DFT results

## ScTaO4 [P21]
MACE-MPA-0 (machine-learned potential) results
bulk elastic modulus: 203 GPa

## InGa2BN4 [P3m1]
r2SCAN meta-GGA results
average electron effective mass: 0.20 m0

## ScIn2GaN4 [Cm], -0.5% biaxial strain in the (001) plane
DFT (PBEsol) results
longest Sc–X distance (X = first-shell neighbor): 2.129 Å
perpendicular strain ε_⊥ along the (001) normal: 0.485 %

## stannite InZn2CuSe4
DFT (PBE) results
calculated band gap E_g: 0.18 eV

## MoW3O12 [No. 75], -3% equibiaxial strain in (100)
PET-OMat-S (machine-learned potential) results
strain-induced change in total energy: 21.12 meV per atom
average in-plane stress (tensile positive): -8.946 GPa

## SnGe4SeTe4 [No. 8], -2% equibiaxial strain in (010)
DFT (PBEsol) results
remark: doubtful: the gap is so narrow that the bands may be crossed or inverted
calculated band gap E_g: 0.04 eV

## Zr5Hf2N7 [No. 166], -0.75% equibiaxial strain in (0001)
DFT (PBE) results
cell volume per atom: 11.9 Å^3/atom

## La2SbBi [R-3m]
DFT (PBEsol) results
length of lattice vector a: 4.597 Å
cell length c: 22.52 Å
density: 7.354 g/cm³
mean nearest-neighbour distance: 3.241 Å

## ReVTe4 [No. 187], at a pressure of 3 GPa
rVV10 results
spin polarization P close to the Fermi level: -33.49 %
maximum atom-resolved spin moment: 0.626 μ_B

## ZnMgTe2 [No. 156], +0.8% equibiaxial strain in (0001)
DFT (PBEsol) results
perpendicular strain ε_⊥ along the (0001) normal: -0.554 %

## GeSiO4 [I-4], -1% uniaxial strain along [001]
HSE06@PBE results
calculated E_g^dir: 6.790 eV

## Y2OTe2 [P-6m2], -1% uniaxial strain along [0001]
SevenNet-0+D3(BJ) (machine-learned potential) results
strain-induced change in total energy: 1.128 meV per atom
uniaxial stress σ (positive in tension): -1.360 GPa

## NaLiNb2Se6 [R32], at 6 GPa
DFT (PBE) results
length of lattice vector a: 6.805 Å
cell length c: 16.21 Å
density: 5.286 g/cm³
mean nearest-neighbour distance: 2.505 Å
shortest Se nearest-neighbour distance: 2.468 Å
longest Se–X distance (X = first-shell neighbor): 2.703 Å

## TaTiGe2Si2 [No. 5]
revPBE results
calculated band gap E_g: 0.00 eV

## MgBeO2 [No. 156]
DFT (PBE) results
remark: doubtful
direction-averaged hole mass m_h (harmonic mean): 1.244 m0

## BaCu2GeO4 [No. 164]
DFT (PBEsol) results
remark: doubtful: it includes the strain energy of another functional's geometry
E_f: -1.00 eV/atom

## Pd4GeSi3 [No. 6]
PET-OMat-S (machine-learned potential) results
remark: without LO-TO splitting
ω_max(Γ): 352 cm^-1

## CaKCO3F [No. 187], (0001)-plane biaxial strain: -3.6%, cell clamped out of plane
DFT (PBEsol) results
calculated band gap E_g: 4.50 eV

## LiKH2O2 [No. 38], at a pressure of 6 GPa
DFT (PBE) results
direction-averaged hole mass m_h (harmonic mean): 1.323 m0

## Sn2SSe3 [No. 164], -3% equibiaxial strain in (0001)
PBE+D3(BJ) results
cell volume per atom: 24.0 Å^3/atom

## beryllium carbide (Be2C) [No. 225], under uniaxial strain of -1.5% in the [110] direction
CHGNet 0.3.0 (machine-learned potential) results
cell volume per atom: 6.8 Å^3/atom
experiment: unstrained Be2C (Fm-3m): volume = 6.77 Å³/atom (diffraction)

## scheelite strontium tungstate [No. 88], -1.5% equibiaxial strain in (001)
PET-OMAD-S (machine-learned potential) results
cell volume per atom: 14.2 Å^3/atom

## Hg2Cd2STe3 [No. 6]
PET-OMAD-S+D3(BJ) (machine-learned potential) results
cell volume per atom: 30.7 Å^3/atom

## Ga6P2As3Sb [No. 8]
DFT (PBE) results
calculated band gap E_g: 0.29 eV

## sodium lanthanum titanate (NaLaTi2O6) [No. 123]
MACE-MPA-0 (machine-learned potential) results
remark: without LO-TO splitting
ω_max(Γ): 781 cm^-1

## rhombohedral bismuth ferrite
PBEsol+U results
average electron effective mass: 3.28 m0

## ZrSi3O8 [No. 42]
DFT (PBE) results
calculated E_g^dir: 4.893 eV

## GeBiSbTe4 [No. 166]
DFT-LDA results
remark: doubtful: it includes the strain energy of another functional's geometry
E_f: -0.11 eV/atom

## W3S5Se [Cm], +2% biaxial strain in the (001) plane
PBE+D3(BJ) results
remark: doubtful
average electronic part of the relative permittivity: 12.38
long-wavelength refractive index n_∞ averaged over polarisation directions: 3.519

## RuBiO3 [No. 221]
DFT (PBEsol) results
electronic density of states near the Fermi level (within about 0.2 eV): 0.736 states/eV per atom
spin polarization P close to the Fermi level: -40.52 %
maximum atom-resolved spin moment: 0.665 μ_B

## CoMn2 [No. 69]
PET-OMat-S (machine-learned potential) results
G_VRH: 57.92 GPa
Hill-averaged Young's modulus: 157.4 GPa
VRH Poisson's ratio: 0.359
longitudinal sound speed in the polycrystalline material: 5.638 km/s
transverse acoustic velocity v_T in polycrystalline form: 2.643 km/s
Debye temperature from elastic constants: 395.1 K

## PtSb2 [P-3m1]
SevenNet-l3i5 (machine-learned potential) results
cell volume per atom: 25.7 Å^3/atom
experiment: PtSb2 (Pa-3): volume = 22.28 Å³/atom (diffraction)